First-principles data

According to SG4, trigonal Ba₂NiAg₃Si₂ (space group P3m1) (lattice parameters set to Ba₂NiCu₃Si₂ values) has a density of states N(E) averaged over approximately EF ± 0.2 eV of 0.447 states/eV per atom.

At the HSE level, monoclinic Au₄Ag₂Cd₃ (space group C2/m) (-2.4% biaxial (010) strain at constant perpendicular cell length) shows a density of states N(E) averaged over approximately EF ± 0.2 eV of 0.241 states/eV per atom, an E_strain of 17.20 meV/atom and a mean in-plane stress σ∥ (positive = tensile) of -6.746 GPa.

At the vdW-DF-cx level, tetragonal Ni₅Cu₂Sn (space group I4/mmm) shows a density of states N(E) averaged over approximately EF ± 0.2 eV of 0.948 states/eV per atom.

At the HSE level, tetragonal SrAuCuGe₂ (space group I4̄m2) shows a density of states N(E) averaged over approximately EF ± 0.2 eV of 0.255 states/eV per atom.

At the LDA level, cubic NbMoRuPt (space group F4̄3m) shows a density of states N(E) averaged over approximately EF ± 0.2 eV of 1.112 states/eV per atom and a mean carrier speed at the Fermi energy of 3.214 10⁵ m/s.

At the WC level, Pt2Ni (space group P-3m1) shows a density of states N(E) averaged over approximately EF ± 0.2 eV of 1.521 states/eV per atom, a mean carrier speed at the Fermi energy of 3.403 10⁵ m/s, a DOS spin polarization near EF of -48.47 % and a highest spin magnetic moment among all atomic sites of 0.886 μ_B.

At the r²SCAN level, tetragonal La₄O₃ (space group I4/mmm) (+1% biaxial (001) strain at constant perpendicular cell length) shows a density of states N(E) averaged over approximately EF ± 0.2 eV of 0.681 states/eV per atom, an E_strain of 2.917 meV/atom and a mean in-plane stress σ∥ (positive = tensile) of 2.356 GPa.

At the HSE level, monoclinic Ge₃Si₄C₃ (space group Cm) (+1.5% biaxial (100) strain at constant perpendicular cell length) shows a density of states N(E) averaged over approximately EF ± 0.2 eV of 0.074 states/eV per atom, an E_strain of 5.769 meV/atom and a mean in-plane stress σ∥ (positive = tensile) of 4.030 GPa.

According to LDA, monoclinic Mn₃AlTe₆ (space group Pm) (P = 1.5 GPa) has a density of states N(E) averaged over approximately EF ± 0.2 eV of 0.545 states/eV per atom, a DOS spin polarization near EF of -27.69 % and a highest spin magnetic moment among all atomic sites of 3.154 μ_B.

According to TPSS, LiNa2F6 (space group P321) has a density of states N(E) averaged over approximately EF ± 0.2 eV of 1.723 states/eV per atom.

According to MGGAC, orthorhombic Ag₃SCl₂ (space group Immm) has a density of states N(E) averaged over approximately EF ± 0.2 eV of 0.369 states/eV per atom.

At the r²SCAN level, tetragonal MnFe₂Ni (space group P4/mmm) (under biaxial strain of +0.8% in the (001) plane) shows a density of states N(E) averaged over approximately EF ± 0.2 eV of 0.646 states/eV per atom, a mean carrier speed at the Fermi energy of 3.451 10⁵ m/s, a DOS spin polarization near EF of -54.40 % and a highest spin magnetic moment among all atomic sites of 3.494 μ_B.

At the LDA level, HfCo3B2 (space group P6/mmm) shows a density of states N(E) averaged over approximately EF ± 0.2 eV of 0.495 states/eV per atom.

According to LDA, monoclinic Pd₄Ag₅ (space group C2/m) (under biaxial strain of +0.75% in the (001) plane) has a density of states N(E) averaged over approximately EF ± 0.2 eV of 0.363 states/eV per atom.

According to r²SCAN, cubic FeZn₆ (space group Fm3̄m) (under biaxial strain of +1% in the (111) plane) has a density of states N(E) averaged over approximately EF ± 0.2 eV of 0.304 states/eV per atom, a DOS spin polarization near EF of 12.94 %, an E_strain of 1.787 meV/atom and a mean in-plane stress σ∥ (positive = tensile) of 1.811 GPa.

According to r²SCAN, hexagonal Sn₂S (space group P6₃/mmc) has a density of states N(E) averaged over approximately EF ± 0.2 eV of 0.362 states/eV per atom.

At the optB86b-vdW level, ZrNbO4 (space group R-3m) shows a density of states N(E) averaged over approximately EF ± 0.2 eV of 1.033 states/eV per atom.

At the v2-sregTM level, tetragonal Au₄Ge (space group I4̄2m) shows a density of states N(E) averaged over approximately EF ± 0.2 eV of 0.117 states/eV per atom.

At the HSE level, γ′-Ni₃Al (under uniaxial strain of -0.8% in the [111] direction) shows a density of states N(E) averaged over approximately EF ± 0.2 eV of 0.211 states/eV per atom, a DOS spin polarization near EF of 16.89 % and a highest spin magnetic moment among all atomic sites of 0.556 μ_B. In the lab, unstrained Ni3Al (cubic Cu3Au type (L1_2), Pm-3m) shows an ordered moment of 0.075 μB (for Ni, magnetisation).

At the vdW-DF2 level, orthorhombic PdSn (space group Pnma) (under uniaxial strain of +1.5% in the [100] direction, other dimensions fixed) shows a density of states N(E) averaged over approximately EF ± 0.2 eV of 0.263 states/eV per atom.

According to r2SCAN+SOC, orthorhombic La₂YBiTe₂ (space group Imm2) has a density of states N(E) averaged over approximately EF ± 0.2 eV of 0.547 states/eV per atom.

According to GGA-PBEsol, rhombohedral VSi₄C₅ (space group R3m) has a density of states N(E) averaged over approximately EF ± 0.2 eV of 0.188 states/eV per atom, a DOS spin polarization near EF of 32.97 % and a highest spin magnetic moment among all atomic sites of 0.727 μ_B.

At the r²SCAN level, orthorhombic TaNbRu₂Cu₄ (space group Pmm2) (under uniaxial strain of +2% in the [001] direction) shows a density of states N(E) averaged over approximately EF ± 0.2 eV of 0.665 states/eV per atom, an E_strain of 2.112 meV/atom and a uniaxial stress (+ tensile, − compressive) of 2.321 GPa.

At the WC level, trigonal Cd₂PtSSe₂ (space group P3̄m1) shows a density of states N(E) averaged over approximately EF ± 0.2 eV of 0.326 states/eV per atom.